Calculated properties

TaSn4S6Se4 [P3m1] was studied in rev-vdW-DF2, where its volume equals 23.5 Å³/atom.
Within HSE06 hybrid DFT, Sc₂SeSi [R3̄m, rhombohedral] is found to have a volume of 20.6 Å³/atom.
the nickel copper indium antimonide Ni₂Cu₂InSb [P6̄m2, hexagonal] was studied in r2SCAN meta-GGA, where its volume equals 14.3 Å³/atom.
Within GGA-PBEsol, Nb₅Ir intermetallic [C2/m, monoclinic] is found to have a volume of 16.9 Å³/atom.
O₂Si [P6₃22, hexagonal] (-1% uniaxial strain along [1-100]) was studied in MACE-MPA-0 (machine-learned potential), where its volume equals 16.1 Å³/atom. In experiments on unstrained O2Si (P3121), the volume is 12.62 Å³/atom (diffraction).
In3Al2As2Sb3 [Cm] (+1% biaxial strain in the (001) plane) was studied in PET-OMAD-S (machine-learned potential), where its volume equals 29.9 Å³/atom.
the lead tin telluride PbSnTe₂ [P1̄, triclinic] (P-1 order) was studied in r2SCAN meta-GGA, where its volume equals 33.6 Å³/atom.
I₄Te [I4₁/amd, tetragonal] was studied in rev-vdW-DF2, where its volume equals 41.7 Å³/atom.
Re₄S₂Se₃Te₃ [Pm, monoclinic] was studied in r2SCAN+rVV10, where its volume equals 21.5 Å³/atom.
Within SevenNet-l3i5 (machine-learned potential), SnSbSe2 [P21/m] is found to have a volume of 28.9 Å³/atom.
Within HSE06+D3, AgCN [R3m, rhombohedral] (-1% biaxial strain in the (11-20) plane) is found to have a volume of 20.0 Å³/atom.
Within HSE06 hybrid DFT, the mercury tantalum oxide HgTa₂O₆ [P4₂/mnm, tetragonal] is found to have a volume of 12.7 Å³/atom.
Within r2SCAN+D3(BJ), C₁₈H₁₄O₂Se₂ [P1̄, triclinic] is found to have a volume of 10.6 Å³/atom.
As₂BaCl₈ [C2/m, monoclinic] was studied in PET-MAD-S 1.6+D3(BJ) (machine-learned potential), where its volume equals 27.6 Å³/atom.
Within AM05, the lead aluminum zirconium oxide PbAl₂ZrO₆ [P4/mmm, tetragonal] is found to have a volume of 10.1 Å³/atom.
the barium platinum fluoride Ba₂PtF₆ [I4/mmm, tetragonal] was studied in MACE-MPA-0 (machine-learned potential), where its volume equals 17.1 Å³/atom.
the hafnium zirconium molybdenum oxide HfZrMo₄O₁₆ [C2/m, monoclinic] (+1% uniaxial strain along [100]) was studied in GGA-PBEsol, where its volume equals 16.5 Å³/atom.
Within rVV10, 1T-Se₂V [P3̄m1, trigonal] (at 1 GPa) is found to have a volume of 20.3 Å³/atom.
CaZrPb2O6 [P4mm] was studied in GGA-PBEsol, where its volume equals 14.8 Å³/atom.
Within rVV10, CClF₃ [Cmc2₁, orthorhombic] (at 4 GPa) is found to have a volume of 12.7 Å³/atom.
Within PET-OMat-S (machine-learned potential), MnPdPtNi intermetallic [Pmmm, orthorhombic] is found to have a volume of 13.9 Å³/atom.
BiOSe [I4/mmm, tetragonal] was studied in MACE-MPA-0 (machine-learned potential), where its volume equals 21.2 Å³/atom.
CdO₄Se [Cmcm, orthorhombic] was studied in r2SCAN+rVV10, where its volume equals 13.9 Å³/atom.
CuGeP₂ [Ama2, orthorhombic] was studied in SevenNet-0 (machine-learned potential), where its volume equals 19.3 Å³/atom.